First-principles data

Crystal & Symmetry & Case & experiment & Functional & Computed energy band gap [eV] \\
\hline
magnesium oxide & - & -0.8% uniaxial strain along [111] & unstrained MgO (rocksalt, Fm-3m): band gap = 7.5 eV (direct) & PBE0@PBE & 7.59 \\
zinc metastannate & R3m & -1.2% biaxial strain in the (0001) plane & unstrained ZnSnO3 (R-3): band gap = 3.7 eV (powder, optical absorption) & HSE06 & 0.98 \\